Calculated properties

| formula | space group | system | method | remark | result | expt. |
|---|---|---|---|---|---|---|
| GeSi2 | Cm, monoclinic | ε_[010] = +1%, uniaxial | GFN1-xTB (tight binding) | - | computed smallest direct gap 0.440 eV | - |
| CaCuV4O12 | P-1, triclinic | biaxially strained by -0.75% in the (001) plane | LDA | - | computed band gap 0.00 eV | - |
| Y3AlO6 | Cm, monoclinic | - | PBE | - | computed band gap 3.70 eV | - |
| Pb2Mg3As2O2 | I4/mmm, tetragonal | - | PBEsol | - | elastic constant C44 42.38 GPa | - |
| ordered PdGe0.5Si0.5 | P2_1/m, monoclinic | ε_[010] = +1.5%, uniaxial | PBE | - | density of states within about 0.2 eV of the Fermi level 0.276 states/eV per atom | - |
| HfSiO4 | F-43m, cubic | biaxially strained by -1% in the (111) plane | PBE | - | lattice constant a 8.223 Å; density 3.233 g/cm³; mean distance to the nearest neighbour 1.679 Å; shortest distance from O to its first shell of neighbours 1.629 Å; longest distance from O to its first shell of neighbours 1.631 Å; strain normal to the (111) plane 1.210 % | unstrained HfSiO4 (hafnon, zircon type, I41/amd): density = 7 g/cm³ |
| Sb2SeTe2 | - | atomically thin sheet, isotropic in-plane strain of +1.2% | r2SCAN+D3(BJ) | doubtful | ionization potential 5.14 eV | - |
| Cr3Te4 | - | sheet | PBEsol | - | work function 4.93 eV | - |
| 15R-ZnS | R3m | -3% biaxial strain in the (0001) plane | PBE | - | hole mass (harmonic mean over directions) 0.430 m_e; energy relative to the unstrained cell 18.01 meV/atom; mean in-plane stress, positive in tension -4.772 GPa | unstrained ZnS (phase not stated): hole mass = 0.58 m_e (300 K, zincblende and wurtzite not distinguished) |
| Mg2CdAsCl3 | P4/mmm, tetragonal | - | PET-OMAD-S (machine-learned potential) | - | formation energy -1.15 eV per atom | - |
| ordered Cd0.25Zn0.75Se0.5Te0.5 | Pm, monoclinic | - | HSE06@PBE | - | computed band gap 1.38 eV | - |
| ordered Sn0.5Ge0.5Se | - | atomically thin sheet, isotropic in-plane strain of +3% | HSE06 | - | electron affinity 3.75 eV | - |
| Ag5Cu2Sn5 | P3m1, trigonal | - | LDA | doubtful: it includes the strain energy of another functional's geometry | formation energy 0.18 eV per atom | - |
| H4FeNiO4 | P2/m, monoclinic | - | rVV10 | - | largest spin moment on one atom 3.445 μB | - |
| ordered In0.5Ga0.5Te | P-6m2, hexagonal | - | r2SCAN+D3(BJ) | - | computed band gap 0.59 eV | - |
| InScF6 | P-3m1, trigonal | - | SevenNet-l3i5+D3(BJ) (machine-learned potential) | - | formation energy -3.20 eV per atom | - |
| MoS2 | - | sheet, -1.2% biaxial strain in its plane | RPBE | - | electron affinity 4.03 eV | - |
| AlN | P6_3/mmc, hexagonal | ε_[11-20] = +0.75%, uniaxial | HSEsol | - | computed band gap 6.14 eV | unstrained AlN (P63mc): band gap = 6.02 eV |
| SnGeSe4 | P2/m | -1.5% biaxial strain in the (100) plane | PBE+D3(BJ) | - | volume 23.5 Å³ per atom | - |
| Ta | Im-3m | - | revPBE | - | density of states within about 0.2 eV of the Fermi level 1.365 states/eV per atom; mean Fermi velocity 5.775 10⁵ m/s | - |
| Mn2Co | Fmmm, orthorhombic | - | PBEsol | - | density of states within about 0.2 eV of the Fermi level 1.887 states/eV per atom; mean Fermi velocity 2.138 10⁵ m/s; spin polarisation near the Fermi level 12.13 %; largest spin moment on one atom 1.643 μB | - |
| KHgSb | P6_3/mmc, hexagonal | - | PBEsol | doubtful | elastic constant C44 9.67 GPa; Poisson's ratio (Hill average) 0.241; longitudinal speed of sound in a polycrystal 2.748 km/s; transverse speed of sound in a polycrystal 1.605 km/s; elastic Debye temperature 164.3 K | - |
| YBiSc8Ga2N12 | C2/m, monoclinic | - | r2SCAN | - | formation energy -1.44 eV per atom | - |
| Na3AgH4O4 | Cm | -0.75% uniaxial strain along [010] | HSE06@PBE | - | computed band gap 2.78 eV | - |
| ordered Ba0.5Sr0.5ZrO3 | P4/mmm, tetragonal | biaxially strained by -1.6% in the (110) plane | HSE06@PBE | - | computed smallest direct gap 5.299 eV | - |
| CsAsCl4 | Cmmm | - | LDA | doubtful | mean electron effective mass 0.73 electron masses | - |
| ordered W0.75Mo0.25SeTe | Pm, monoclinic | shear strain of +2.4% between the [001] and [010] directions | r2SCAN+rVV10 | - | energy relative to the unstrained cell 0.604 meV/atom; shear stress 0.328 GPa | - |
| CaF2-type PtAl2 | - | - | r2SCAN | - | formation energy -0.98 eV per atom | formation enthalpy = -252 kJ/mol (quoted from the de Boer and Pretorius compilations) |
| PdNiSi | P6_3/mmc, hexagonal | - | PET-OMat-S (machine-learned potential) | - | formation energy -0.50 eV per atom | - |
| TiAl | R-3m, rhombohedral | - | AM05 | - | density of states within about 0.2 eV of the Fermi level 1.079 states/eV per atom; mean Fermi velocity 2.876 10⁵ m/s | - |
| AgBiPCl | - | atomically thin sheet | rSCAN | doubtful | electron affinity 3.53 eV | - |
| HfZrCN | Pm | -1% uniaxial strain along [010] | PBEsol | - | computed band gap 0.00 eV | - |